According to rigid-ion Morse (force field), Si2GeO6 (C2, #5) ((001) in-plane biaxial strain of +3%) has an average volume per atom of 14.5 Å^3/atom. According to PBE, Pb4C3Ge (P-4m2, #115) (under an applied pressure of 4 GPa) (remark: doubtful) has an electronic density of states near the Fermi level (within about 0.2 eV) of 0.154 states/eV per atom. At the LAK level, Ba2SrTi3O9 (Cmmm) (+1.2% uniaxial strain along [100]) shows a theoretical band-gap energy of 2.33 eV. At the vdW-DF-cx level, TiV3O6 (R3) shows a total density of states (TDOS) at EF of 0.577 states/eV per atom, a DOS spin polarization near EF of 37.51 % and a maximum local spin moment of 1.490 μ_B. According to PBE, Li4PbSe2I2 (P4/mmm, #123) has a directionally averaged hole effective mass (harmonic mean) of 0.952 m0, a modulus of rigidity (Hill average) of 11.35 GPa, a Hill Young's modulus EH of 29.29 GPa, an elastic modulus C11 of 41.55 GPa and an elastic modulus C12 of 18.02 GPa. According to PBEsol, a sheet of VSe2 (remark: doubtful) has a maximum local spin moment of 0.569 μ_B. According to LDA, fluorite ZrO2 has an average volume per atom of 10.6 Å^3/atom. Experiment gives it a volume of 10.99 Å³/atom (diffraction). According to RPBE, the tin selenide Sn3Se2 (P21/m, #11) (keeping the Sn3Te2 lattice) (remark: doubtful: the gap is so narrow that the bands may be crossed or inverted) has a theoretical minimum vertical band gap of 0.167 eV. At the PBE level, Sr2BiTaO6 (Pmm2) (on the lattice of Ba2BiTaO6) shows a theoretical minimum vertical band gap of 2.090 eV. According to WC, TaNbC2 (Pmmn) (on the lattice of TaNbN2) has a theoretical band-gap energy of 0.00 eV. At the SevenNet-0 (machine-learned potential) level, K4AgAuBi2 (C2/m) (+0.5% biaxial strain in the (100) plane) shows a strain energy of 0.124 meV per atom and an average in-plane stress (tensile positive) of 0.107 GPa. At the LDA level, MnP-type FeAs (Pnma, #62) (under an applied pressure of 5 GPa) shows a magnetic moment per atom of 0.00 Bohr magnetons per atom. According to PET-MAD-S 1.6+D3(BJ) (machine-learned potential), InTaS2Se2 (Pm, #6) ((100) in-plane biaxial strain of +0.5%) has an average volume per atom of 23.6 Å^3/atom. At the LDA level, intermetallic Ru3Cu4Al3 (Pm, #6) (under an applied pressure of 5 GPa) shows an electronic density of states near the Fermi level (within about 0.2 eV) of 0.493 states/eV per atom. According to PBE, periclase (MgO) has a theoretical minimum vertical band gap of 4.490 eV. Measurements on MgO (Fm-3m) find a band gap of 7.7 eV (direct, optical). According to PBE, the iron nickel boride FeNiB (Fmmm, #69) ((010) in-plane biaxial strain of -3%) has a magnetic moment per atom of 0.59 Bohr magnetons per atom.